{"formula": "HgGeBi2", "sg": "P3m1", "case": "on the lattice of HgSiBi2", "xc": "DFT (PBEsol)", "density of electronic states g(E) within roughly 0.2 eV on either side of the Fermi level [states/eV per atom]": 0.494, "mean Fermi velocity ⟨v_F⟩ [10⁵ m/s]": 4.714}
{"formula": "NaO2V", "sg": "R-3m, rhombohedral", "case": "ε_biax = +1.5% in the (001) plane", "xc": "r2SCAN meta-GGA", "remark": "not the ground state", "net spin moment [μB/atom]": 0.5}
{"formula": "In4Al2N5P", "sg": "P3m1", "xc": "MACE-MPA-0 (machine-learned potential)", "shear modulus (VRH average) [GPa]": 46.62, "isotropic Young's modulus in the Voigt–Reuss–Hill (VRH) scheme [GPa]": 122.9, "elastic constant C11 [GPa]": 172.3, "elastic constant C12 [GPa]": 79.82, "elastic constant C13 [GPa]": 76.85, "elastic constant C33 [GPa]": 203.9}
{"formula": "Co3FeSi4", "sg": "R3, rhombohedral", "xc": "SevenNet-l3i5 (machine-learned potential)", "remark": "without LO-TO splitting", "ω_max(Γ) [cm^-1]": 423}
{"formula": "2H-Ge", "case": "+1.2% shear, axes [11-20] and [0001]", "xc": "DFT (PBEsol)", "min. optical phonon freq. at Γ (imag. as negative) [cm^-1]": 48.69}
{"formula": "CNb2Si", "sg": "P4/mmm, tetragonal", "case": "+2% biaxial strain parallel to (001), zero out-of-plane strain", "xc": "DFT (PBE)", "density of electronic states g(E) within roughly 0.2 eV on either side of the Fermi level [states/eV per atom]": 0.558, "mean Fermi velocity ⟨v_F⟩ [10⁵ m/s]": 5.432, "strain energy [meV atom⁻¹]": 16.87, "average of the two in-plane principal stresses (tension taken as positive) [GPa]": 9.154}
{"formula": "β-N4Si3", "sg": "P63/m, hexagonal", "case": "ε_biax = +0.5% in the (10-10) plane", "xc": "GFN1-xTB (tight binding)", "cell volume per atom [Å³/atom]": 11, "experiment": "unstrained N4Si3 (P63/m): volume = 10.39 Å³/atom (200 K, diffraction)"}
{"formula": "IrO4Rh", "sg": "Pmn21, orthorhombic", "case": "+2.25% axial strain in the [100] direction", "xc": "DFT (PBE)", "density of electronic states g(E) within roughly 0.4 eV on either side of the Fermi level [states/eV per atom]": 0.515}